{"compound": "Be3 Cd1 Hg3 S7", "space_group": "R3m, no. 160", "system": "-0.5% uniaxial strain along [0001]", "method": "PBEsol", "average volume per atom [Å3/atom]": 20}
{"compound": "Cu1 Fe1 Ir6", "space_group": "P4/mmm, no. 123", "system": "-2.4% uniaxial strain along [110]", "method": "PET-OMat-S (machine-learned potential)", "average volume per atom [Å3/atom]": 14}
{"compound": "Ni2 Se3", "space_group": "P2_1/m, no. 11", "method": "PBEsol", "average volume per atom [Å3/atom]": 17}
{"compound": "LiS8", "space_group": "Cm", "system": "at 1.5 GPa", "method": "PET-MAD-S 1.6 (machine-learned potential)", "average volume per atom [Å3/atom]": 22}
{"compound": "Cr1 Pt2 V1", "space_group": "P4/mmm, no. 123", "method": "PET-OMat-S (machine-learned potential)", "average volume per atom [Å3/atom]": 14}
{"compound": "Zn4InPbSi2As8", "space_group": "Amm2", "method": "GAM", "average volume per atom [Å3/atom]": 25}
{"compound": "Hf1 Ir7", "space_group": "Fm-3m, no. 225", "method": "HSEsol", "average volume per atom [Å3/atom]": 14}
{"compound": "ordered Mg0.25Hg0.25Zn0.5Te0.25Se0.75", "space_group": "Cm, no. 8", "system": "+1.5% biaxial strain in the (001) plane", "method": "HSE06", "average volume per atom [Å3/atom]": 27}
{"compound": "Cl2 I2 Mg1 Tl2", "space_group": "I4/mmm, no. 139", "system": "at 1.5 GPa", "method": "WC", "average volume per atom [Å3/atom]": 29}
{"compound": "Al1 Cu1 Ga1 Pt1", "space_group": "F-43m, no. 216", "method": "LDA", "average volume per atom [Å3/atom]": 13}
{"compound": "Co2 Hf4 Ni1 Pt1", "space_group": "Pmm2, no. 25", "method": "r2SCAN", "average volume per atom [Å3/atom]": 16}
{"compound": "carbon dioxide", "space_group": "R-3m, no. 166", "experimental value": "CO2 (Pa-3): volume = 14.82 Å³/atom (150 K, diffraction)", "method": "r²SCAN+D3(BJ)", "remark": "doubtful: two programs disagree under rVV10", "average volume per atom [Å3/atom]": 14}
{"compound": "Po1 Y1", "space_group": "P6_3/mmc, no. 194", "experimental value": "Po1 Y1 (Fm-3m): volume = 30.53 Å³/atom (diffraction)", "method": "HSE06", "average volume per atom [Å3/atom]": 32}
{"compound": "Ga2 Ni3 Se2", "space_group": "R-3m, no. 166", "method": "rev-vdW-DF2", "average volume per atom [Å3/atom]": 15}
{"compound": "TiCo5Al4", "space_group": "P4/mmm", "system": "+1% uniaxial strain along [110]", "method": "PBEsol", "average volume per atom [Å3/atom]": 12}
{"compound": "Al2 Co1 Ga1", "space_group": "Cmcm, no. 63", "system": "-3% biaxial strain in the (010) plane", "method": "PBEsol", "average volume per atom [Å3/atom]": 13}